FeCuSe₂ (No. 111) by PBEsol -> atomic volume 19.7 Å3/atom [experiment: FeCuSe2 (P-42c): volume 21.12 Å³/atom (diffraction)]
C15 Zn₂Hf by PBEsol -> atomic volume 15.8 Å3/atom [experiment: volume 16.34 Å³/atom (diffraction)]
B2 CsBr by r2SCAN+D3 -> atomic volume 39.3 Å3/atom
barite (BaSO₄) by PET-OMATPES (a learned potential that was trained on r2SCAN), at its own relaxed structure and not DFT's -> atomic volume 14.4 Å3/atom [experiment: volume 14.44 Å³/atom (293 K, diffraction)]
Na₂SiO₃ (No. 36) by r2SCAN+D3 -> atomic volume 12.5 Å3/atom [experiment: volume 12.58 Å³/atom (diffraction)]
chalcopyrite-type ZnSiP₂ by r2SCAN+D4 -> atomic volume 18.7 Å3/atom
A15 GaV₃ by optB86b-vdW -> atomic volume 13.4 Å3/atom
AgTi₂ (No. 139) by MACE-MPA-0 (a learned potential that was trained on PBE), at its own relaxed structure and not DFT's -> atomic volume 17.2 Å3/atom
hcp Os by rev-vdW-DF2 -> atomic volume 14.1 Å3/atom [experiment: volume 13.99 Å³/atom (diffraction)]
Cu₂Cs₃I₅ (No. 62) by r2SCAN+D4 -> atomic volume 42.5 Å3/atom [experiment: volume 42.61 Å³/atom (diffraction)]
VKO₃ (No. 57) by r2SCANh -> atomic volume 15.6 Å3/atom [experiment: volume 15.87 Å³/atom (diffraction)]
post-perovskite IrCaO₃ by PBEsol -> atomic volume 11.1 Å3/atom [experiment: volume 11.29 Å³/atom (2 K, diffraction)]
VMgLiO₄ (No. 63) by PBE+D3 -> atomic volume 10.7 Å3/atom [experiment: volume 10.80 Å³/atom (293 K, diffraction)]
cubic Laves phase Ir₂Lu by HSEsol -> atomic volume 16.9 Å3/atom [experiment: volume 17.25 Å³/atom (diffraction)]
In₂Zn₂S₅ (No. 160) by HSE06+D3 -> atomic volume 21.3 Å3/atom [experiment: volume 22.00 Å³/atom (diffraction)]
Nb₅Ge₃ (No. 140) by LAK -> atomic volume 17.3 Å3/atom